Computed values

Compound, Space group, System, measured, Functional, Remark, Result
stannite Cu₂HgGeS₄, I4̄2m, "Pb_Hg defect, 1-in-4 replacement", -, HSE06 hybrid DFT, doubtful: it includes the strain energy of another functional's geometry, energy of substitution 0.23 eV
SrNiGe₃, I4mm, -, -, rVV10, -, electronic DOS in a window of about ±0.4 eV centered on the Fermi energy 0.346 states/eV per atom
SrPo, Fm-3m, -, -, r2SCAN meta-GGA, -, bulk modulus 31 GPa
V₃Mo₂Ru (101) surface, P4/mmm, 11.4 Å slab, -, HSE06 hybrid DFT, doubtful: it includes the strain energy of another functional's geometry, surface energy per unit area 3.28 J m⁻²
rock-salt LiI, -, -, volume = 27.00 Å³/atom (diffraction), r2SCAN+rVV10, -, volume 26.6 Å3/atom
U₂MoWN₈, I4/mmm, -, -, DFT (PBEsol), doubtful: the cell and its end members may not have kept one structure, enthalpy of mixing ΔH_mix from the P4/mmm end members UWN₄ and UMoN₄ -0.928 meV atom⁻¹
CsY₂TlSe₄ (112̄0) surface, P6̄m2, 10.3 Å slab, -, HSE06 hybrid DFT, -, EA 2.01 eV
PtAu₃, Pmm2, "Pd_Au defect (site 1 of 3), 1-in-24 replacement", -, r2SCAN meta-GGA, -, energy of substitution -0.30 eV